First-principles data

h-BN, P63/mmc symmetry prior to optimization by PBE0@PBE -> calculated energy band gap 5.53 eV [lab value: band gap = 6.1 eV (h-BN)]
Cs2TiCl6 [Fm-3m] by HSE06 -> calculated energy band gap 3.62 eV [lab value: Cs2TiCl6 (Fm-3m): optical gap = 2.54 eV (film, optical absorption onset)]
TiNbCu3 [I4mm], shear strain of +0.75% between the [110] and [001] directions by PBEsol -> calculated energy band gap 0.00 eV
CdZn3S3Se [Pm], +1.5% equibiaxial strain in (001), other strain components zero by HSE06@PBE -> calculated energy band gap 2.59 eV
calcite-type GaBO3 [R-3c], (10-10)-plane biaxial strain: +1% by r2SCAN -> calculated energy band gap 4.84 eV
Cs2CdS2O6 [R-3m] by SCAN -> calculated energy band gap 3.98 eV
Cd2Zn3O5 [R3m], +3% biaxial strain in the (10-10) plane, other dimensions held by PBE+D3(BJ) -> calculated energy band gap 0.00 eV [lab value: Cd0.4Zn0.6O (alloy, wurtzite, P63mc): optical gap = 2.95 eV (direct, electrodeposited polycrystalline film, optical transmission)]
zinc-blende ZnS [F-43m], +1.5% biaxial strain in the (110) plane, other dimensions held by PBEsol+D3(BJ) -> calculated energy band gap 2.23 eV [lab value: unstrained ZnS (cubic, F-43m): band gap = 3.8 eV (single crystal)]
Hf2ZrTiO8 [P-42m], +1.5% equibiaxial strain in (001), other strain components zero by HSE06 -> calculated energy band gap 5.12 eV
GaAl3O6 [R3], +2.4% equibiaxial strain in (0001), other strain components zero by HSE06@PBE -> calculated energy band gap 5.62 eV [lab value: GaAl3O6 (alloy, R-3c): band gap = 7.88 eV (film, XPS energy-loss onset)]
InGa2N3 [R3], +2.4% equibiaxial strain in (0001), other strain components zero by PBE -> calculated energy band gap 0.52 eV
BePb4SSe4 [I4mm], at 1.5 GPa by rev-vdW-DF2 -> calculated energy band gap 0.40 eV
Na3HF2 [C2/m], +1.6% uniaxial strain along [100] by HSE06@PBE -> calculated energy band gap 5.32 eV
WMoSe2Te2 [P2_1/m], uniaxial strain ∥ [100]: +2.25% by LDA -> calculated energy band gap 0.00 eV
InGaAlP3 [Imm2], +1% biaxial strain in the (001) plane by HSE06@PBE -> calculated energy band gap 2.19 eV
InAl3NAs3 [Cm] by HSE06@PBE -> calculated energy band gap 1.11 eV